Cu3VO6 [Cmc21, #36] was studied in HSE06, where its band strength A of the most intense infrared absorption with the HSE06 hybrid functional equals 1294 km/mol per formula unit, its HSE06 total integrated infrared absorption intensity per unit volume equals 55.08 km/mol per Å³ and its strongest IR line intensity normalized to the sum of all IR intensities, calculated with HSE06 equals 18 %.

Within r2SCAN, the PtZnGe(111) surface [F-43m, #216] is found to have a surface energy of 0.9 J/m2.

ZrFeSi [Pnma, #62] was studied in r2SCAN, where its net magnetization equals 0.7 μB/atom.

Within r2SCAN, ordered Cu2Te2.5Se0.5 [Pmmn, #59] is found to have a bulk modulus of 58 GPa.

AgSbSe [Pnma] was studied in HSE06, where its calculated minimum direct energy gap equals 0.63 eV.

Within r2SCAN, Ag2CdSiTe2Se2 [C2, #5] is found to have a net magnetization of 0.0 μB/atom.

Within r²SCAN+U, of the electrons alone, at long wavelengths, CuMgVO4 [Cmcm] is found to have a refr. index of 2.150 and a linear birefringence of 0.421.

LiTiO(AsO4) [Pnma, #62] was studied in HSE06, where its static dielectric constant κ equals 12.

HfGeSe3 [Pnma, #62] was studied in r²SCAN+rVV10, where its modulus of rigidity equals 16 GPa and its Young's modulus of elasticity equals 40 GPa.

β-Zn2P2O7 [C2/m, #12] was studied in DD-r²SCANH with spin-orbit coupling, where its minimum direct energy gap less the fundamental gap with the dielectric-dependent hybrid DD-r²SCANH equals 0.62 eV.

ZnCN2 [I-42d, #122] was studied in r²SCAN+rVV10, where its E_f equals -0.2 eV/atom.

Mo3B2 [P4/mbm, #127] was studied in linear response in r²SCAN, where its electron-phonon mass enhancement parameter λ equals 0.68.

Pt2Sc2O7 [Fd-3m, #227] was studied in r2SCAN, where its E_f equals -2.2 eV/atom.

Within Slack's formula on r²SCAN's elastic constants, α-AgGaO2 [R-3m, #166] is found to have a phonon thermal conductivity at room temperature (Slack model) of 4.03 W m⁻¹ K⁻¹.

Within linear response in r²SCAN, Y2MgGe2 [P4/mbm] is found to have an electron-phonon mass enhancement parameter λ of 0.19.

Within r²SCAN+rVV10, ZrS3 [P21/m, #11] is found to have an E_f of -1.4 eV/atom. As measured, it has a formation enthalpy of -619.8 kJ/mol (powder, assessed value from Chemical Thermodynamics of Zirconium).

Within r²SCANh, Ba3HfNb4O15 [P4bm, #100] is found to have a calculated minimum direct energy gap of 3.52 eV, a calculated E_g (with SOC) of 3.50 eV, a D_calc of 6.18 g cm⁻³ and a ΔE vs. competing phases of 25 meV/atom.

Within time-dependent r²SCAN, AlSiP3 [Pnma, #62] is found to have a main peak position of the TDDFT energy-loss function of 18.8 eV.

Within r2SCAN, Al2Si4O10(O2) [P-1, #2] is found to have an optical dielectric constant calculated with r2SCAN of 2.41.

the Sc2InN(20-21) surface [P63/mmc, #194] was studied in r2SCAN, where its surface energy equals 1.3 J/m2.

Within r²SCAN+rVV10, the (011) surface of ZrRhCu2 [Pmmn] is found to have a surface energy of 2.1 J/m2.

MgHgSe2 [I-42d] (temperature: 300, bands: hse06, carriers: holes, doping: 19) was studied in strained cells' levels (r²SCAN, without spin-orbit coupling), where its hole deformation potential equals 0.9 eV.

YAlS3 [Pnma] (wavelength: 193, thickness: 2000, diameter: 50, bias: 3, gap: HSE06, bands: semilocal) was studied in HSE06, with r²SCAN's spin-orbit correction, where its calculated photodiode band gap equals 2.97 eV.

La5Ir2 [C2/c, #15] was studied in r2SCAN, where its modulus of rigidity equals 13 GPa and its Young's modulus of elasticity equals 36 GPa.

Within r²SCANh, of the electrons alone, at long wavelengths, Na3SbO4 [P2/c] is found to have a linear birefringence of 0.116 and a refr. index of 1.703.

Ac6OsO12 [R-3, #148] was studied in r²SCAN with the gap of HSE06, with independent particles, where its imaginary refractive index k of the film at 248 nm equals 0.33 and its film refractive index at 248 nm equals 1.84.

Within r2SCAN, Y2Al2Ge3 [C2/m, #12] is found to have a bulk modulus of 76 GPa.

the Cu7Zn9(321) surface [Pm-3m, #221] was studied in r2SCAN, where its surface energy equals 1.4 J/m2.

Within Boltzmann transport at a constant relaxation time (r²SCAN's bands fitted to HSE06's, with spin-orbit coupling), Li2SrSiO4 [P3121, #152] (temperature: 900, bands: hse06, doping: 19) is found to have a Seebeck coefficient at 900 K and a hole concentration of 10¹⁹ cm⁻³ in the constant relaxation time approximation of 678 μV K⁻¹, a hole conductivity effective mass at 900 K and a carrier concentration of 10¹⁹ cm⁻³ of 18.72 m_0, a p-type complexity factor N_v*K* at 900 K and p = 10¹⁹ cm⁻³ of 0.2, a power factor S²σ at optimal hole doping at 900 K for a relaxation time of 10 fs of 11.5 μW/(cm K²), a p-type PF_max (best axis, 900 K, τ = 10 fs) of 11.7 μW/(cm K²) and a p-type power factor anisotropy at 900 K (best-axis peak over worst-axis value at the same doping) of 1.0.

Within r2SCAN, the YCu4Si3(103) surface [P4/mmm, #123] is found to have a surface energy of 1.5 J/m2.

Ti2NbCo3 [Imma, #74] was studied in r2SCAN, where its E_f equals -0.3 eV/atom.

Sc2RhAl [Fm-3m] (spin-orbit: if heavy) was studied in linear response in r²SCAN, where its electron-phonon mass enhancement parameter λ equals 0.36.